First-principles data

According to hybrid DFT (HSE06), HfSnTe2Se2 (space group C2) (+1.5% uniaxial strain parallel to [100]) has a calculated energy band gap of 1.04 eV.
At the PBE0@PBE level, SnHfO4 (space group P-421m) shows a calculated energy band gap of 5.18 eV.
At the DFT (PBEsol) level, InBN2 (space group Cm) (+3% [010] uniaxial strain, lateral dimensions fixed) shows a calculated energy band gap of 0.18 eV.
According to HSE06@PBE, a sheet of Zr2S3Se has a calculated energy band gap of 1.65 eV.
At the GFN1-xTB (tight binding) level, Mo4SSe7 (space group Pm) (+2.4% uniaxial strain parallel to [100]) (remark: doubtful: it relaxed to a cell whose proportions differ from the given one's by over 8%) shows a calculated energy band gap of 0.84 eV.
At the TPSS level, Al2AsSb (space group R3m) shows a calculated energy band gap of 0.63 eV.
According to vdW-DF-cx, CoNi3 (space group Cmmm) ((001) in-plane biaxial strain of -2%) has a calculated energy band gap of 0.00 eV.
According to DFT-LDA, Cs2Ge2Br3I3 (space group Cm) ((001) in-plane biaxial strain of -2.4%) has a calculated energy band gap of 0.26 eV.
At the HSE06@PBE level, TeO2 (space group P212121) shows a calculated energy band gap of 4.12 eV. Experiment gives TeO2 (P41212) an optical gap of 3.69 eV (from a Tauc plot for an indirect gap, at room temperature, by diffuse reflectance, on a powder).
According to PBEsol0, PbSnS2 (space group R-3m) ((11-20) in-plane biaxial strain of +1.5%, no out-of-plane cell relaxation) (remark: doubtful: the step to a band edge, which was taken from another method's bands, may not hold here) has a calculated energy band gap of 0.00 eV. As measured, unstrained PbSnS2 (Pnma) has an optical gap of 1.05 eV.
According to DFT (r2SCAN), TaW2CN2 (space group Amm2) (in the VW2CN2 lattice) has a calculated energy band gap of 0.00 eV.
At the HSE06@PBE level, GeSiO4 (space group Imm2) shows a calculated energy band gap of 6.16 eV.